First-principles data

Q: What does HSE12s give for LaCo2Al (R-3m)?
A: The density of states N(E) averaged over approximately EF ± 0.2 eV is 0.540 states/eV per atom, the spin polarization P close to the Fermi level is -14.74 % and the largest single-site spin moment (m_max) is 2.066 μB.

Task: estimate the DFT-PBEsol result for Ga2Al2P3Sb (Amm2).
Answer: bulk modulus 74 GPa

Measurements on InN (F-43m) find a highest zone-centre phonon of 457 cm⁻¹ (film, Raman scattering).
Q: What does PET-OMAD-S (machine-learned potential) give for rock-salt indium mononitride (Fm-3m) (uniaxial strain ε = -0.5% along [111]) (remark: without LO-TO splitting)?
A: The highest-frequency Γ mode without LO–TO splitting is 298 cm-1.

Q: What does DFT-PBEsol give for Ge5SSe3Te (R3m) (remark: doubtful: it relaxed to a cell whose proportions differ from the given one's by over 8%)?
A: The cell volume per atom is 22 Å3/atom.

Task: estimate the DFT-PBEsol result for RbVTe3 (C2221).
Answer: calculated density 5.625 g/cc, nearest-neighbor distance averaged over all atoms 2.764 Å, lattice constant a 7.562 Å, unit-cell parameter b 13.50 Å, lattice parameter c 6.005 Å and average nearest-neighbor distance at the 12-coordinate Rb site 3.812 Å

Task: estimate the PET-OMat-S+D3(BJ) (machine-learned potential) result for Li2AcBS4 (I-42m).
Answer: ΔHf -1.5 eV/atom

Q: What does AM05 give for ZrTa2PdZn2 (I4mm) (remark: doubtful: it includes the strain energy of another functional's geometry)?
A: The mixing enthalpy with respect to P4/mmm Zr3PdZn2 and P4/mmm Ta3PdZn2 is 21.00 meV per atom.

Q: What does PET-MAD-S 1.6 (machine-learned potential) give for Mg3Zn2Sn (P4/mmm) (remark: without LO-TO splitting)?
A: The highest-frequency Γ mode without LO–TO splitting is 235 cm-1.

Q: What does DFT-PBEsol give for TiMnPt2 (I4/mmm)?
A: The ΔHf is -0.7 eV/atom.

Q: What does DFT (r2SCAN) give for Ru3Zn (P-6m2) (under biaxial strain of +2% in the (10-10) plane, other dimensions fixed)?
A: The softest optical mode frequency at q = 0 (negative if unstable) is 84.63 cm-1.

Q: What does DFT-PBEsol give for Sr2PdCuN (P4/mmm) (remark: without LO-TO splitting)?
A: The highest-frequency Γ mode without LO–TO splitting is 689 cm-1.

Q: What does DFT (LDA) give for stannite Ag2CdSnS4 (remark: without LO-TO splitting)?
A: The highest-frequency Γ mode without LO–TO splitting is 330 cm-1.

Task: estimate the DFT-PBEsol result for Cd2Mg2STe3 (Pmm2).
Answer: electron effective mass m* 0.13 m_e

Q: What does MACE-MPA-0 (machine-learned potential) give for IrPd3In4 (P4/mmm) (remark: doubtful: it relaxed to a cell whose proportions differ from the given one's by over 8%)?
A: The C44 is 51.34 GPa, the Poisson's ratio (Hill) is 0.407, the longitudinal wave speed cL in a polycrystal is 3.653 km s⁻¹, the transverse sound velocity vt of the polycrystalline aggregate is 1.446 km s⁻¹ and the Debye temperature from elastic constants is 187.4 K.

Q: What does PET-OMat-S (machine-learned potential) give for Ru5NiAl6 (P4/mmm) (remark: without LO-TO splitting)?
A: The highest-frequency Γ mode without LO–TO splitting is 348 cm-1.

Task: estimate the EAM (force field) result for Cu6MgAl (Fm-3m).
Answer: softest optical mode frequency at q = 0 (negative if unstable) 35.15 cm-1